Simulation summary

We ran HSE06@PBE on the (110) surface of LiPN2 (I-42d) (6.4 Å film) and found that its calculated Eg (direct) is 4.700 eV. When SiGeN2O(100) (P2_1, no. 4) (4.8 Å thick film) is calculated with HSE06@PBE, the calculated Eg (direct) is 4.482 eV. We ran PBE+D3(BJ) on a sheet of 3R-WS2 (R3m) (3 layers) and found that its calculated Eg (direct) is 1.768 eV. Experimentally, bulk WS2 (3R, R3m) has a smallest direct gap of 2.06 eV (77 K, A exciton transition energy, exciton binding not added). When CdBe3S3Se(11-20) (R3m, no. 160) (3.6 Å thick film) is calculated with HSE03, the calculated Eg (direct) is 4.077 eV. We ran HSE06 on the (010) surface of TiSnO4 (Cmmm) (13.3 Å film) and found that its calculated Eg (direct) is 3.467 eV. When ZnBeO2(110) (I-42d, no. 122) (6.0 Å thick film) is calculated with HSE06@PBE, the calculated Eg (direct) is 4.790 eV. When the (11-20) surface of Cd2ZnSeTe2 (P3m1) (8.8 Å film) is calculated with WC, the calculated Eg (direct) is 1.601 eV. We ran r2SCAN on AlInO3(11-20) (R3m, no. 160) (9.7 Å thick film) and found that its calculated Eg (direct) is 1.922 eV. We ran PBE0@PBE on W3MoS8 (Cm) and found that its calculated Eg (direct) is 2.786 eV. In experiments on Mo0.25W0.75S2 (alloy, P63/mmc), the optical gap is 1.9 eV (1 layer, reflectance contrast at room temperature). We ran HSE06 on a sheet of BiSbSeTe2 (R3m, no. 160) (2-layer-thick film) and found that its calculated Eg (direct) is 0.699 eV. When a sheet of 3R-MoS2 (2-layer-thick film) is calculated with PBE+D3(BJ), the calculated Eg (direct) is 1.704 eV. We ran PW91 on hexagonal La2O3(0001) (P-3m1, no. 164) (18.1 Å thick film) and found that its calculated Eg (direct) is 3.997 eV. In the lab, La2O3 (C-form, Ia-3) shows an optical gap of 5.6 eV (film, onset of strong absorption, UV absorption edge). We ran r2SCAN+D3(BJ) on In3Se2S (Cm, no. 8) and found that its calculated Eg (direct) is 0.972 eV. We ran HSE06@PBE on the (100) surface of ZrO2 (P42/nmc) (5.4 Å film) and found that its calculated Eg (direct) is 4.429 eV. Measurements on ZrO2 (tetragonal, P42/nmc) find a smallest direct gap of 5.87 eV (film, nanostructure, 5 nm layers in Al2O3 nanolaminate, Al2O3 absorption subtracted, optical transmission and reflection). We ran HSE06@PBE on the (010) surface of InAl2As2Sb (Imm2) (8.5 Å film) and found that its calculated Eg (direct) is 1.492 eV. When norsethite MgBaC2O6(11-20) (R-3m, no. 166) (10.1 Å thick film) is calculated with PBE0@PBE, the calculated Eg (direct) is 6.782 eV.